Simulation summary

Compound  Symmetry  Method  Result  expt.
NiPdP  P-62m  r²SCAN  elastic tensor component C11 252 GPa; elastic tensor component C12 168 GPa; elastic tensor component C13 156 GPa; elastic tensor component C33 230 GPa; elastic tensor component C44 14.5 GPa  -
trirutile CuO6Ta2  -  r²SCAN  magnetization M 0.11 μ_B/atom  -
C18H48Ge5  R3  r2SCAN+rVV10  formation enthalpy -0.15 eV per atom  -
CaNb2O6  Pbcn  r²SCAN  valence-band separation Ev1 − Ev2 0.00 eV  -
Cs3F6Ru  C2/m, no. 12  HSE  computed min. direct gap 2.79 eV  -
ZrPt4Zn3  Pmma  r²SCAN  ⟨q_Bader⟩(Zr) 1.86 e; ⟨q_Bader⟩(Pt) -0.90 e; ⟨q_Bader⟩(Zn) 0.58 e  -
AsCu3O6  Cmc21, no. 36  r²SCAN  ⟨q_Bader⟩(Cu) 1.28 e; ⟨q_Bader⟩(As) 2.78 e; ⟨q_Bader⟩(O) -1.10 e  -
GeLa6Sb2Se3  C2/m, no. 12  r2SCAN+rVV10  n(La 5d) per atom summed over filled states 2.0; n(La 4f) per atom summed over filled states 0.2; normalized first moment of the occupied La 4f projected density of states about EF -2.04 eV; n(Ge 4s) per atom summed over filled states 1.4; normalized first moment of the occupied Ge 4s projected density of states about EF -7.60 eV; n(Ge 4p) per atom summed over filled states 3.0  -
GeS  P4/nmm, no. 129  r2SCAN+rVV10 shifted to the HSE06 gap  long-wavelength refractive index 4.58; clamped-ion dielectric permittivity ε(∞) 21.0; 589 nm refractive index 5.82; optical anisotropy Δn in the long-wavelength limit 1.334; birefringence (λ = 589 nm) 1.836; direct optical absorption onset E_onset at 1 μm⁻¹ 1.18 eV  GeS (Pnma): refractive index 3.5 (single crystal, 298 K, zero-frequency limit, electronic part only), electronic permittivity 14.8 (along c)
Na2AmSe3  C2/m  r2SCAN+rVV10  Am atomic magnetic moment μ(Am) 5.70 μB  -
Br2Cs2I4Tc  C2/m, no. 12  r2SCAN+rVV10  computed min. direct gap 1.23 eV; computed Eg (with SOC) 1.12 eV  -
Ba3C3N3Rh  P63/m, no. 176  r2SCAN shifted to the HSE06 gap  computed absorption edge offset above Eg 0.90 eV; direct optical absorption onset E_onset at 10 μm⁻¹ 2.07 eV; optical absorption coefficient for vertical transitions at a wavelength of 589 nm 14 per μm; maximum theoretical PV efficiency for a 0.5-micrometer-thick absorber (direct absorption only) 11.1 %  -
CaLa2Te3  Immm, no. 71  r2SCAN+rVV10  formation enthalpy -1.84 eV per atom  -
BaBi3Ca  Pnna, no. 52  r2SCAN+rVV10  mean Bader atomic volume of barium 29.4 Å3; mean Bader atomic volume of calcium 16.1 Å3; mean Bader atomic volume of bismuth 43.0 Å3  -
C4H12N2O9SU  C2/m, no. 12  r2SCAN+rVV10  average volume per atom 10.1 Å^3/atom  -
Al2Co9V  P4/mmm, no. 123  r²SCAN  ⟨q_Bader⟩(V) 1.05 e; ⟨q_Bader⟩(Co) -0.54 e; ⟨q_Bader⟩(Al) 1.89 e  -